Calculated properties

* AuCu3-type LaSn3: r²SCAN E_form -0.57 eV per atom; vs experiment: formation enthalpy = -242.8 kJ/mol (powder, direct calorimetry)
* BaPbSn2O6 (P4/mmm): GGA-PBE (remark: doubtful: it includes the strain energy of another functional's geometry) E_form -1.73 eV per atom
* Cd5MnSe2Te4 (Cm): LDA (remark: doubtful: it includes the strain energy of another functional's geometry) E_form -0.26 eV per atom
* NbMo3Te8 (P-6m2): LDA E_form -0.27 eV per atom